Computed values

Y4ZnTe3 (No. 63) | r2SCAN+rVV10 | weighted surface energy of the Wulff shape: 0.58 J/m² | dominant facet family's share of the equilibrium crystal shape (ECS) area: 51 % | degree of flatness of the equilibrium particle shape: 1.99 | degree of elongation of the equilibrium particle shape: 1.01 | E_f of a 5 nm nanoparticle: -1.114 eV atom⁻¹
Sr2CrO4 (No. 139) | r2SCAN+U | volume: 13.0 Å³ per atom; vs expt.: Sr2CrO4 (Pna21): volume 14.80 Å³/atom (diffraction)
ScTi2N2 (No. 12), (30-1) surface | r2SCAN | γ_surf: 1.86 J/m²
Mg4Ga2N (No. 141) | HSE06 | calculated band gap: 0.00 eV
Er2CuGa (No. 123), (102) surface | r2SCAN | γ_surf: 1.20 J/m²
La5Pb2As (No. 55), (120) surface | r2SCAN+rVV10 | γ_surf: 1.00 J/m²
NbSeS (No. 58) | r2SCAN+rVV10 | formation enthalpy: -1.12 eV atom⁻¹
Ca3VN3 (No. 63) | r2SCANh | calculated smallest direct gap: 1.85 eV | D_calc: 3.21 g/cm³ | formation energy with respect to competing phases: -56 meV atom⁻¹
Ti5Si3 (P63/mcm), interstitial P | r2SCAN | P binding energy (one added atom): 2.41 eV | change in cell volume induced by one extra phosphorus atom: 10.7 Å^3 | net spin moment change of the simulation cell after inserting one phosphorus atom: 0.10 μ_B
SO2 (sulfurous anhydride) (No. 41), (122) surface | r2SCAN+rVV10 (remark: perhaps lowered by a distortion) | γ_surf: 0.25 J/m²
AuCu3-type LaPd3, (111) surface | RPBE | H adsorption energy (RPBE): -0.548 eV | RPBE adsorption energy of CO: -1.26 eV | ΔE_H* − ΔE_CO* from RPBE: 0.71 eV
zircon-type TmCrO4 | r2SCAN | formation enthalpy: -2.87 eV atom⁻¹
GaAl3O6 (No. 148), Ag interstitial | r2SCAN | Ag binding energy (one added atom): -9.89 eV | change in cell volume induced by one extra silver atom: 23.3 Å^3 | net spin moment change of the simulation cell after inserting one silver atom: 1 μ_B
Fe4CoAl2 (No. 166), (11-23) surface | r2SCAN | γ_surf: 2.28 J/m²
TiNb2O7 (titanium niobate) (No. 1) | HSE06 | calculated smallest direct gap: 3.64 eV | bandgap calculated with spin–orbit coupling (SOC): 3.63 eV
Heusler Ru2MnGa | r2SCAN | D_calc: 10.26 g/cm³ | formation energy with respect to competing phases: -73 meV atom⁻¹ | cohesive energy Ec: 4.99 eV atom⁻¹ | density of states at the Fermi level: 0.43 per eV per atom
Sc4NiAl (F-43m) | r2SCAN | lowest antisite pair formation energy: 0.92 eV
SiBr2Cl2 (C2/c) | r2SCAN+rVV10 | net spin moment: 0.00 μ_B/atom
SnSiSe2 (No. 26) | HSE06 | calculated smallest direct gap: 1.13 eV | bandgap calculated with spin–orbit coupling (SOC): 0.63 eV
La11InGa20O48 (F222) | HSE06 | net spin moment: 0.00 μ_B/atom
Mn2VSbO6 (No. 1), neutral vacancy on the Mn sublattice, manganese chemical potential at its upper limit | r2SCAN+U | defect formation energy: 2.84 eV
CdIn2Br4 (No. 55), (201) surface | r2SCAN | γ_surf: 0.12 J/m²
Fe3Co4Ge (No. 123) | the RPA on formation and cohesion (on r2SCAN's orbitals) (remark: from ferromagnetic hcp Co) | RPA formation energy: -0.13 eV atom⁻¹
Hg2GeSiP4 (No. 82), (211) surface | r2SCAN | γ_surf: 0.69 J/m²